First-principles data

The (110) surface of BeCN2 (space group I-42d) (13.6 Å film) was studied in DFT-HSE06, where its calculated smallest direct gap equals 5.744 eV. Within DFT-HSE06, the (100) surface of CsAuH3 (space group I4/mmm) (6.2 Å film) is found to have a calculated smallest direct gap of 4.465 eV. Within HSE06+D3, a 2D form of In₂GaTeSe₂ (space group Cm) (1-layer-thick film) is found to have a calculated smallest direct gap of 2.221 eV. A 2D form of InRhF₆ (space group C2/m) (1-layer-thick film) was studied in HSE12, where its calculated smallest direct gap equals 4.771 eV. Within vdW-DF2, LaBrI₂ (space group P2₁/m) is found to have a calculated smallest direct gap of 2.147 eV. The (110) surface of HfO2 (space group Pca21) (10.9 Å film) was studied in DFT-r2SCAN, where its calculated smallest direct gap equals 4.501 eV. As measured, bulk HfO2 (monoclinic, P21/c) has a smallest direct gap of 5.61 eV (powder, 300 K, diffuse reflectance). Within PBE0@PBE, a 2D form of Ga₂TeSe (space group P3m1) (1-layer-thick film) is found to have a calculated smallest direct gap of 2.714 eV. In the lab, GaTe0.5Se0.5 (alloy, monoclinic, C2/m) shows a band gap of 1.8 eV (nanostructure, photoluminescence). Within PBEsol+D3(BJ), K2NiF4-type dicalcium silicate (100) (space group I4/mmm) (d_slab = 7.1 Å) is found to have a calculated smallest direct gap of 3.369 eV.